Mg<sub>2</sub>HgS<sub>3</sub> in Fdd2, No. 43 by HSE06 hybrid DFT → computed smallest valence-to-conduction band separation at the same k-point 2.75 eV
Li<sub>2</sub>ZnSnS<sub>4</sub> in Pc, No. 7 by HSE06 hybrid DFT → computed smallest valence-to-conduction band separation at the same k-point 3.42 eV, computed band gap with SOC 3.40 eV, density 3.15 g/cm^3, energy relative to competing phases -19 meV per atom; vs expt.: band gap = 2.87 eV (powder, diffuse reflectance); Li2ZnSnS4 (phase not stated): density = 3.173 g/cm³ (calculated from X-ray cell)
KZnScS<sub>3</sub> in Cmcm, No. 63 by HSE06 hybrid DFT → computed smallest valence-to-conduction band separation at the same k-point 3.27 eV
Ca<sub>3</sub>ZnMnO<sub>6</sub> in R-3c, No. 167 by HSE06 hybrid DFT → computed smallest valence-to-conduction band separation at the same k-point 4.36 eV
gold(III) phosphate in C2/c, No. 15 by HSE06 hybrid DFT → computed smallest valence-to-conduction band separation at the same k-point 3.56 eV
RbLiCdO<sub>2</sub> in C2/m, No. 12 by HSE06 hybrid DFT → computed smallest valence-to-conduction band separation at the same k-point 2.86 eV, computed band gap with SOC 2.86 eV
Ba2PI in R-3m by HSEsol → computed smallest valence-to-conduction band separation at the same k-point 1.83 eV, density 4.59 g/cm^3, energy relative to competing phases -81 meV per atom; vs expt.: density = 4.48 g/cm³ (anti-α-NaFeO2 type)
BaY2O4 in Pnma by HSE06 hybrid DFT → computed smallest valence-to-conduction band separation at the same k-point 4.86 eV, computed band gap with SOC 4.85 eV, density 5.81 g/cm^3, energy relative to competing phases -19 meV per atom
AgAl3P2Te2 in P-4m2 by HSE06 hybrid DFT → computed smallest valence-to-conduction band separation at the same k-point 1.47 eV, computed band gap with SOC 1.21 eV
LaNdTe<sub>3</sub> in Pnma, No. 62 by HSE06 hybrid DFT (remark: 4f levels left out) → computed smallest valence-to-conduction band separation at the same k-point 0.61 eV
SrBi<sub>2</sub>O<sub>4</sub> in C2/m, No. 12 by HSE06 hybrid DFT → computed smallest valence-to-conduction band separation at the same k-point 3.84 eV
Na<sub>2</sub>Pd<sub>3</sub>O<sub>4</sub> in Immm, No. 71 by HSE06 hybrid DFT → computed smallest valence-to-conduction band separation at the same k-point 2.05 eV
InPaO4 in I41/amd by HSE06 hybrid DFT → computed smallest valence-to-conduction band separation at the same k-point 3.98 eV
ordered Mg<sub>0.25</sub>Hg<sub>0.75</sub>Se in P-43m, No. 215 by HSE06 hybrid DFT → computed smallest valence-to-conduction band separation at the same k-point 0.72 eV, computed band gap with SOC 0.60 eV, density 6.83 g/cm^3, energy relative to competing phases 10 meV per atom
wurtz-stannite Ag<sub>2</sub>CdGeS<sub>4</sub> by HSE06 hybrid DFT → computed smallest valence-to-conduction band separation at the same k-point 1.77 eV, density 4.72 g/cm^3, energy relative to competing phases -12 meV per atom; vs expt.: density = 4.8334 g/cm³ (orthorhombic, Pmn2_1, X-ray density); Ag2CdGeS4 (orthorhombic, Pna2_1, Pna21): band gap = 2.32 eV
Mg<sub>2</sub>Nb<sub>2</sub>O<sub>7</sub> in C2/m, No. 12 by HSE06 hybrid DFT → computed smallest valence-to-conduction band separation at the same k-point 5.13 eV